First-principles data

GeIrMgSc (space group F-43m) by WC -> volume 15.8 Å³/atom
CMo3N3Ti (space group P3m1) by r2SCAN+SOC -> volume 10.0 Å³/atom
CaP4Sr7 (space group R3m) by WC -> volume 38.2 Å³/atom
Ca5O6V (space group C2/m), -1% uniaxial strain along [010] by DFT (r2SCAN) (remark: not the ground state) -> volume 12.9 Å³/atom
Al3As4Ga2P (space group Imm2), at 1 GPa by PET-OMAD-S (machine-learned potential) -> volume 22.0 Å³/atom
Al4NP3 (space group P-43m) by DFT (PBEsol) -> volume 17.4 Å³/atom
Pb2ZnZr (space group P4/mmm), at 1.5 GPa by DFT (r2SCAN) -> volume 22.6 Å³/atom
AsNbOs (space group F-43m) by PET-OMat-S (machine-learned potential) -> volume 18.3 Å³/atom
Ta5W (space group P4/mmm) by hybrid DFT (HSE06) -> volume 17.7 Å³/atom
bismuth oxyselenide (Bi2O2Se) (space group I4/mmm) by HISS -> volume 18.2 Å³/atom [measured: volume 18.49 Å³/atom (diffraction)]
CoRhW2 (space group I4/mmm) by DFT (PBEsol) -> volume 13.6 Å³/atom
HfN4Ti2Zr (space group P3m1) by mBEEF -> volume 10.6 Å³/atom
HfNbTe6Zr (space group P3m1), +0.8% biaxial strain in the (0001) plane by r2SCAN+rVV10 -> volume 29.8 Å³/atom
cesium hexafluoroiodate(V) (CsIF6) (space group R-3m) by SevenNet-0 (machine-learned potential) -> volume 24.0 Å³/atom
Sc2CuAl (space group P4/mmm) by AM05 -> volume 17.9 Å³/atom
CuGa2Pd4Y (space group P4/mmm) by DFT (PBEsol) -> volume 15.4 Å³/atom